Simulation summary

crystal, method, atomic volume [Å³/atom], lab value
MnP-type GeNi, DFT (LDA), 12.7, volume 13.40 Å³/atom (diffraction)